Within DFT-PBE, Cd2ZnTe3 (space group P3m1) is found to have an atomic volume of 34.0 Å3/atom.
Within HSE06@PBE, a two-dimensional (2D) nanosheet of CdI2-type SnSe2 (1 layer) is found to have a theoretical band gap of 1.36 eV. In the lab, bulk SnSe2 (P-3m1) shows a band gap of 1.0 eV.
Within DFT-PBE, HfZr3N4 (space group Fmmm) is found to have a cell parameter a of 6.479 Å, a b lattice parameter of 6.485 Å, a cell length c of 9.154 Å, a volumetric mass density of 8.776 g/cm3, a mean nearest-neighbour (NN) spacing of 2.275 Å and an average distance from N to its 6 nearest neighbors of 2.291 Å.
The (110) surface of Fe3Si (space group Fm-3m) (5.9 Å film) was studied in DFT-PBE, where its E_surf equals 2.20 J m⁻².
Within DFT-PBE, tetragonal ordered Mg0.5Zn0.5O(110) surface (space group P4/mmm, No. 123) (6.4 Å film) is found to have an electron affinity (EA) of 3.42 eV.
Within r2SCANh, a Hg_In center in orthorhombic Sc5In2N7 (space group Immm, No. 71) (1 in 4) is found to have a theoretical largest gap near EF of 1.370 eV and a theoretical HOMO-LUMO energy gap ΔEHL of 0.000 eV.
tetragonal BaNi2PAs(100) surface (space group I4mm, No. 107) (5.9 Å film) was studied in DFT (LDA), where its workfunction equals 3.25 eV.
Within DFT-PBEsol, orthorhombic ordered Zr0.5Ti0.5Si(100) surface (space group Pmn21, No. 31) (5.6 Å film) is found to have a workfunction of 3.93 eV.
Within SevenNet-l3i5 (machine-learned potential), tetragonal CoCu2(001) surface (space group I4/mmm, No. 139) (11.2 Å film) is found to have an E_surf of 1.31 J m⁻².
Within PET-OMAD-S (machine-learned potential), trigonal BaMg2P2(11-20) surface (space group P-3m1, No. 164) (13.2 Å film) is found to have an E_surf of 0.79 J m⁻².
Within DFT (LDA), monoclinic ordered GeS0.5Te0.5(010) surface (space group Cm, No. 8) (8.0 Å film) (remark: doubtful: it includes the strain energy of another functional's geometry) is found to have an E_surf of 0.39 J m⁻².
A V_Zn^{0} center (site 3 of 4) in monoclinic ordered Mg0.2Zn0.8Te (space group Cm, No. 8) (30-atom cell, from the pure elements) was studied in r2SCAN+D3(BJ) (remark: doubtful), where its defect formation enthalpy ΔHf equals 2.71 eV.
A slab cut parallel to the (100) plane of BaSi (about 8 Å thick, with Ca for the outermost Ba) was studied in DFT-PBE, where its workfunction equals 3.52 eV.
Within GLLB-SC, orthorhombic Ag2Se (space group Cmcm, No. 63) is found to have a theoretical lowest direct bandgap of 1.099 eV. As measured, Ag2Se (P212121) has a band gap of 0.15 eV.
Within DFT (LDA), trigonal In2ScAlAs4(11-20) surface (space group P3m1, No. 156) (8.4 Å film) is found to have a theoretical lowest direct bandgap of 1.198 eV.
Within PET-OMat-S (machine-learned potential), orthorhombic Ta3CN2(010) surface (space group Amm2, No. 38) (9.2 Å film) is found to have an E_surf of 2.75 J m⁻².